C6H9ClN2O2 (C2/c): calculated and measured properties

Volume. Calculations give 8.79 Å³/atom with r2SCAN+rVV10. Experiment gives 9.23 Å³/atom (220 K, diffraction).